Computed values

With r²SCAN, we obtain for the Al 2p XPS peak of TiAl3 (titanium trialuminide) in I4/mmm (reference: aluminium, in space group 225) a core-level binding energy referenced to the Fermi level of 72.13 eV, a ΔBE of -0.57 eV, a core-level binding energy shift due to initial-state effects of -0.77 eV and a core-hole screening contribution to the binding energy shift of 0.20 eV. With r²SCAN, we obtain for Ni3Si (trinickel silicide) in Pm-3m a scattering efficiency of the strongest Raman-active phonon of 0 ×10⁻⁹ per cm per sr and a total Raman scattering efficiency S of 0 ×10⁻⁹ per cm per sr. Calculations on AgRhGeS4 in Imma (absolute temperature 600 K) with r²SCAN yield a lattice contribution to the thermal conductivity of 2.4 W/m-K, a monoisotopic lattice thermal conductivity of 2.5 W/m-K, a lattice thermal conductivity including grain-boundary scattering (100 nm grains) of 1.7 W/m-K, a lattice contribution to the thermal diffusivity of 1.1 mm²/s, a heat capacity at constant volume (Cv) of 2.14 MJ/(m³ K) and a heat-capacity-weighted phonon–phonon linewidth in per cent of frequency of 2.9. With r²SCAN, we obtain for Gd3NbO7 in P-1 (remark: without LO-TO splitting) a maximum zone-center phonon frequency (no LO-TO splitting) of 850 1/cm. Calculations on Li2CeBr6 in P-31m with r²SCAN+rVV10 yield an average self-force constant of Li of 19 N/m, an average self-force constant of Ce of 194 N/m and an average self-force constant of Br of 56 N/m. Calculations on Sr3(BO3)2 (strontium orthoborate) in R-3c with r²SCAN yield a Fröhlich α for holes of 7.2 and an electron polaron coupling constant α of 2.7. Calculations on Y2(CN2)3 in C2/m with r²SCAN yield a static dielectric constant κ of 10.7. With r²SCAN, we obtain for SnO(SeO3) in Ima2 (remark: without LO-TO splitting) a maximum zone-center phonon frequency (no LO-TO splitting) of 885 1/cm. With r²SCAN, we obtain for ζ-vanadium pentoxide (absolute temperature 300 K) an intragranular κ_lat along the a axis (grain size 100 nm) of 1.8 W/m-K, an intragranular κ_lat along the b axis (grain size 100 nm) of 6.6 W/m-K and a phonon thermal conductivity in the c direction inside one 100 nm grain of 2.2 W/m-K. Calculations on hexagonal lanthanum oxide with r²SCAN yield a volume per atom of 16.4 Å³ per atom. Experimentally, La2O3 (Ia-3) has a volume of 18.62 Å³/atom (diffraction). Calculations on holes in Al4Sb3As in P-43m with r²SCAN + spin-orbit coupling (remark: The undoped crystal's own electrons and holes change the coefficient by 10 μV/K or more up to 10¹⁸ per cm³ at 900 K, and the second set's often at heavier doping and lower temperature too. Those values hang on the gap, and on giving electrons and holes the same relaxation time. r2SCAN usually makes a gap too narrow. HSE06 gives these bands a gap of 1.23 eV) yield a thermopower at room temperature for a doping level of 1e+18 cm⁻³ of 443 μV/K, a thermopower at room temperature for a doping level of 1e+19 cm⁻³ of 250 μV/K, a thermopower at room temperature for a doping level of 1e+20 cm⁻³ of 97 μV/K and a thermopower at room temperature for a doping level of 1e+21 cm⁻³ of 33 μV/K. Calculations on InAl11O17 in P6_3/mmc (absolute temperature 600 K) with r²SCAN yield a median vg (heat carriers, lowest-κ direction) of 2.3 km/s and a median lifetime of the phonons responsible for heat conduction along the hardest heat-flow direction of 1.4 ps. Calculations on Sc3BO6 in Cmc2_1 (absolute temperature 300 K) with r²SCAN yield a size of cubic forces relative to harmonic forces in per cent for classical thermal motion of 12, a four-phonon percentage of the total scattering rate of heat-carrying phonons of 6 and a wave-like tunneling share of κL in percent of 11. Calculations on TiVO3 in R3c (absolute temperature 300 K) with r²SCAN+U yield a κL,a of 14 W/m-K, a κL along b of 14 W/m-K and a lattice thermal conductivity κl in the c direction of 17 W/m-K. With r²SCAN + spin-orbit coupling, we obtain for La2CuSbS5 in Ima2 a thermopower of the undoped material at 900 K assuming DOS-proportional scattering of -793 μV/K. Calculations on Cd2TeS in R3m with r²SCAN+rVV10 and r²SCAN yield a maximum longitudinal piezoelectric modulus e of 0.30 C m⁻², a largest longitudinal piezoelectric modulus d of 5.3 pC/N, a highest piezoelectric d constant for shear deformation of 8.0 pC/N, a hydrostatic charge coefficient dh (absolute value) of 1.4 pC/N, an effective g33 along the optimum direction of 58.2 mV m/N and a max. thickness-mode k² of 1.2 %. Calculations on electron transport in CaMg3O4 in Cmmm with HSE06 + spin-orbit coupling yield a thermopower at 900 K for a doping level of 1e+18 cm⁻³ of -504 μV/K, a thermopower at 900 K for a doping level of 1e+19 cm⁻³ of -308 μV/K and a thermopower at 900 K for a doping level of 1e+20 cm⁻³ of -132 μV/K. With r²SCAN, we obtain for Rb2Al2Sb2O7 in P-3m1 (at 600 K) an intragranular κ_lat along the a axis (grain size 100 nm) of 1.7 W/m-K, an intragranular κ_lat along the b axis (grain size 100 nm) of 1.7 W/m-K and a phonon thermal conductivity in the c direction inside one 100 nm grain of 0.82 W/m-K. Calculations on SrZnSn in P63/mmc with PBEsol + spin-orbit coupling yield an electron-phonon coupling strength of 0.21, a relative contribution of the three lowest phonon branches to λ of 33 %, a critical temperature for superconductivity of 0.00 K, a Tc^aniso of 0.00 K, a phonon-enhanced Sommerfeld coefficient of 1.7 mJ/(K² mol of formula units) and a spin-summed Fermi-level DOS of 0.20 per eV per atom. Calculations on AuScO2 in R-3m (at 300 K) with r²SCAN yield a lattice contribution to the thermal conductivity of 17 W/m-K, a monoisotopic lattice thermal conductivity of 17 W/m-K, a lattice thermal conductivity including grain-boundary scattering (100 nm grains) of 11 W/m-K, a lattice contribution to the thermal diffusivity of 7.2 mm²/s, a heat capacity at constant volume (Cv) of 2.41 MJ/(m³ K) and a heat-capacity-weighted phonon–phonon linewidth in per cent of frequency of 1.6. With r²SCAN, we obtain for Ni2AuSn4 in R-3m a plasma frequency ωp of 5.8 eV, a vF,rms of 0.84 ×10⁶ m/s, a spin-summed Fermi-level DOS of 0.36 per eV per atom, an electron-phonon coupling strength of 0.28, a transport electron-phonon coupling constant of 0.29 and a phonon energy ħω where cumulative λtr(ω) reaches λtr/2 of 14 meV. With r²SCAN+rVV10, we obtain for m-gallium telluride (absolute temperature 300 K) a κL,a of 2.2 W/m-K, a κL along b of 10 W/m-K and a lattice thermal conductivity κl in the c direction of 2.8 W/m-K. In the lab, GaTe (C2/m) shows a thermal conductivity of 8 W/(m K) (single crystal, 300 K, laser flash). With r²SCAN, we obtain for Mg3Sn2O7 in Cmc2_1 (remark: has imaginary modes) an optical dielectric constant of 3.60, an index of refraction of 1.90, an optical birefringence of 0.018, a normal-incidence reflectance below the band gap of 0.096, an electronic polarizability αe of 14.7 Å³ per formula unit and a highest polar longitudinal optical phonon frequency of 742 1/cm. Calculations on Ca5MnSe6 in C2/m (at 300 K) with r²SCAN+rVV10 yield a frequency below which phonons contribute 50% of κL of 54 1/cm and a frequency below which phonons contribute 90% of κL of 142 1/cm.